Computed values

* La2NiAlO6 in P4/mmm: DFT-PBEsol (remark: doubtful) magnetic moment 0.04 μB/atom
* WMo3 in P2/m, [001] axis strained uniaxially by +2.4%: DFT-PBEsol (remark: doubtful) energy relative to the unstrained cell 9.212 meV/atom
* YAgGe in P-62m, [11-20] axis strained uniaxially by -3%: DFT-PBE calculated band gap 0.00 eV
* GaAl5P5N in Cm: PET-OMat-S (machine-learned potential) bulk modulus 87 GPa
* SnSi7 in Pm, +1.5% biaxial strain in the (100) plane: PET-OMat-S (machine-learned potential) (remark: without LO-TO splitting) highest zone-center phonon 478 cm-1
* PtAg3 in P2/m: LAK volume 18.4 Å³/atom
* CrMoN2 in P-3m1, ordered, space group P-3m1, 25% unlike pairs: DFT-PBE (remark: doubtful: the cells may differ in a second way, such as a distortion that only some of them made, so their differences needn't come from the stated change) density of states within about 0.4 eV of the Fermi level 0.701 states/eV per atom, energy relative to the Cc order -4.225 meV/atom
* LaZnSbS in P4/nmm: SevenNet-l3i5 (machine-learned potential) (remark: doubtful: it relaxed to a cell whose proportions differ from the given one's by over 8%) shear modulus (Hill average) 6.95 GPa, Young's modulus (Hill average) 19.98 GPa, elastic constant C11 80.14 GPa, elastic constant C12 73.19 GPa, elastic constant C13 51.47 GPa, elastic constant C33 45.78 GPa
* Pt3S3Te2Se, ultrathin sheet: r²SCAN+rVV10 calculated smallest direct gap 1.392 eV
* plumbous chloride in P3m1: r²SCAN+rVV10 volume 30.3 Å³/atom [expt.: PbCl2 (Pnma): volume = 25.91 Å³/atom (diffraction)]
* CsCu3S2 in P-3m1, [1-100] axis strained uniaxially by -3%: r²SCAN+D3(BJ) hole mass (harmonic mean over directions) 0.707 m_e
* 19H-SiC in P3m1: PET-OMAD-S+D3(BJ) (machine-learned potential) volume 10.2 Å³/atom [expt.: volume = 10.34 Å³/atom (diffraction)]